Task: estimate the GGA-PBE result for ZrMn4In8 (space group I4/mmm).
Answer: net magnetic moment 0.92 μB per atom

Q: What does WC give for Cl6KLiMo (space group F-43m, no. 216)?
A: The net magnetic moment is 0.22 μB per atom.

Task: estimate the GGA-PBEsol result for CoMnNi6 (space group P4/mmm, no. 123) (uniaxial [110] strain of -1%).
Answer: net magnetic moment 1.08 μB per atom

Q: What does SCAN give for Fe2MnSi (space group Fm-3m, no. 225)?
A: The net magnetic moment is 0.75 μB per atom.
In experiments on it, the saturation moment per atom is 0.4625 μB (2 K, spontaneous magnetization).

Task: estimate the HSE result for Sb2FeGaO6 (space group R3).
Answer: net magnetic moment 0.50 μB per atom

Task: estimate the GGA-PBE result for CrMnO8V2 (space group C2/m, no. 12) ((001) biaxial strain, ε = -1%).
Answer: net magnetic moment 0.58 μB per atom

Task: estimate the SCAN result for B1 terbium arsenide.
Answer: net magnetic moment 3.00 μB per atom

Task: estimate the GGA-PBE result for ordered FeSn0.5Si0.5 (space group P-6m2, no. 187) (3 GPa).
Answer: net magnetic moment 0.58 μB per atom